crystal, space group, system, functional, remark, cell volume per atom [Å3/atom], expt.
Cu2TlSe2, I4/mmm, -, vdW-DF-cx, -, 21.2, -
ordered CoGe0.25Si0.75, R3, at 12 gigapascals, GFN1-xTB (tight binding), -, 11.0, -
HfZrH4, R-3m, -, DFT (r2SCAN), -, 8.9, -
Mn2Ta2O7, Fd-3m, -, DFT (PBE), not the ground state, 12.6, -
Mg2CdSn5Se8, Pm, -, rev-vdW-DF2, -, 27.7, -
Cs2PtCl6, Fm-3m, -, TPSS, -, 33.7, volume 29.41 Å³/atom (diffraction)
HfZrSn2O8, Pmmm, -, DFT (r2SCAN), -, 12.4, -
YRh5, P6/mmm, -, DFT (LDA), -, 16.1, volume 16.38 Å³/atom (diffraction)
Mn, Im-3m, -, PET-OMat-S (machine-learned potential), -, 11.3, Mn (I-43m): volume 12.20 Å³/atom (diffraction)
LiNbOH3, P-1, -, SevenNet-l3i5 (machine-learned potential), -, 10.5, -
CrMn2Fe3Ge2, R3m, -, DFT (PBE), -, 11.8, -
Fe8Co5Pd3, Cmm2, -1.5% biaxial strain in the (001) plane, EAM (force field), doubtful: it relaxed to a cell whose proportions differ from the given one's by over 8%, 11.8, -